Mn₂Ni₅Pt (space group P4/mmm), nickel-site copper (next to 4 Mn and 8 Ni), dopant: Cu, 10%
functional: DFT-PBEsol
density of states within about 0.4 eV of the Fermi level: 1.010 states/eV per atom
spin polarisation near the Fermi level: 17.86 %
net spin moment of the cell: 17.79 μB
largest spin moment on one atom: 3.230 μB

Sc3Ta3Ga2N2 (space group Amm2)
functional: DFT-PBEsol
density of states within about 0.4 eV of the Fermi level: 0.491 states/eV per atom

NiAs-type BiNi (11-20) surface, d_slab = 8.2 Å
functional: WC
density of states within about 0.4 eV of the Fermi level: 0.672 states/eV per atom

AlCo (space group R-3m)
functional: DFT-PBEsol
density of states within about 0.4 eV of the Fermi level: 0.902 states/eV per atom
spin polarisation near the Fermi level: -31.73 %
largest spin moment on one atom: 0.693 μB

Sr3CrN3 (space group P63/m)
functional: DFT-PBEsol
density of states within about 0.4 eV of the Fermi level: 0.329 states/eV per atom

Al₂InN₂P (space group P3m1), neutral phosphorus vacancy, calculated in a cell of 24 atoms
functional: DFT-PBEsol
density of states within about 0.4 eV of the Fermi level: 0.127 states/eV per atom

HfSSnTe₃ (space group Pm)
functional: DFT (LDA)
density of states within about 0.4 eV of the Fermi level: 0.318 states/eV per atom

B2 AuZn (space group Pm-3m), neutral boron interstitial defect, calculated in a cell of 32 atoms
functional: DFT-PBE
density of states within about 0.4 eV of the Fermi level: 0.244 states/eV per atom

omega-B₂W
functional: DFT-PBEsol
density of states within about 0.4 eV of the Fermi level: 0.269 states/eV per atom

C14 Al₂Hf, neutral aluminum on the hafnium site, calculated in a cell of 36 atoms
functional: DFT-PBEsol
density of states within about 0.4 eV of the Fermi level: 0.397 states/eV per atom

CHfNTi (space group P4/mmm), neutral titanium vacancy, calculated in a cell of 32 atoms
functional: SCAN
density of states within about 0.4 eV of the Fermi level: 0.212 states/eV per atom

InSbSe₃, neutral selenium on the antimony site in a sheet, calculated in a cell of 20 atoms
functional: DFT (LDA)
remark: doubtful
density of states within about 0.4 eV of the Fermi level: 0.181 states/eV per atom

AsIrNi (space group P4/nmm), nickel-site copper, dopant: Cu, 25%
functional: DFT-PBE
remark: doubtful: the average over energy may be far from the value at the Fermi level itself, and can even change the other way
density of states within about 0.4 eV of the Fermi level: 0.355 states/eV per atom

Ni₂Zr (space group Fd-3m)
functional: DFT-PBE
density of states within about 0.4 eV of the Fermi level: 1.020 states/eV per atom

CaCu₅ (space group P6/mmm), neutral interstitial copper, calculated in a cell of 36 atoms
functional: DFT-r2SCAN
density of states within about 0.4 eV of the Fermi level: 0.383 states/eV per atom

TiMoTe4 (space group P-6m2), neutral Te-on-Mo antisite, 24-atom cell
functional: DFT-PBE
density of states within about 0.4 eV of the Fermi level: 0.638 states/eV per atom

Fe₃N (space group P6₃22)
functional: DFT-PBE
density of states within about 0.4 eV of the Fermi level: 0.862 states/eV per atom
spin polarisation near the Fermi level: -43.51 %
largest spin moment on one atom: 2.081 μB
expt.: ordered moment = 2.2 μB (powder, for Fe, 4.2 K, time-of-flight neutron diffraction)

ordered TiGa₀.₅Al₀.₅ (space group Cmmm), neutral gallium vacancy, +0.75% biaxial strain in the (100) plane ({100} in the parent tetragonal cell), 32-atom supercell
functional: DFT-PBE
density of states within about 0.4 eV of the Fermi level: 0.862 states/eV per atom

ScSiZn (space group P-6m2), neutral boron interstitial defect, calculated in a cell of 36 atoms
functional: DFT-PBE
density of states within about 0.4 eV of the Fermi level: 0.455 states/eV per atom

Mo₇N₈Ti (space group P3m1)
functional: r²SCAN+D3(BJ)-ATM
density of states within about 0.4 eV of the Fermi level: 0.438 states/eV per atom

GeSiW (space group I4mm), silicon-site arsenic, on 1 of 9 sublattice sites
functional: DFT-PBEsol
density of states within about 0.4 eV of the Fermi level: 0.218 states/eV per atom

C15 HfMo₂, neutral molybdenum on the hafnium site, calculated in a cell of 24 atoms
functional: DFT (LDA)
density of states within about 0.4 eV of the Fermi level: 0.691 states/eV per atom

ordered W₀.₂₅Mo₀.₇₅Se₀.₅Te₁.₅, neutral tungsten on the tellurium site (site 5 of 6) in a sheet, calculated in a cell of 24 atoms
functional: vdW-DF-C09
density of states within about 0.4 eV of the Fermi level: 0.328 states/eV per atom

SnGe3 (space group R3m), In substituting for Ge (next to 1 Ge and 3 Sn), 1 in 21
functional: DFT-PBE
density of states within about 0.4 eV of the Fermi level: 0.166 states/eV per atom